DFT results

According to PBE, Ag2In (P63/mmc) (under 2.5 GPa pressure) has a lattice parameter a of 4.781 Å, a unit-cell parameter c of 5.785 Å, a density ρ of 9.588 g cm⁻³ and a mean NN distance of 2.804 Å. Experiment gives Ba3Cd2As4 (C2/m) a = 17.089, b = 4.608, c = 7.304 Å (single crystal, 296 K, single-crystal X-ray diffraction, on the paper's own axes). At the PBE level, Ba3Cd2As4 (C2/m) ((100) plane strained biaxially by -1%) shows a lattice parameter a of 17.31 Å, a unit cell dimension b of 4.599 Å, a unit-cell parameter c of 7.329 Å, a density ρ of 5.738 g cm⁻³, a mean NN distance of 2.905 Å and a min. Ba–1NN distance of 3.327 Å.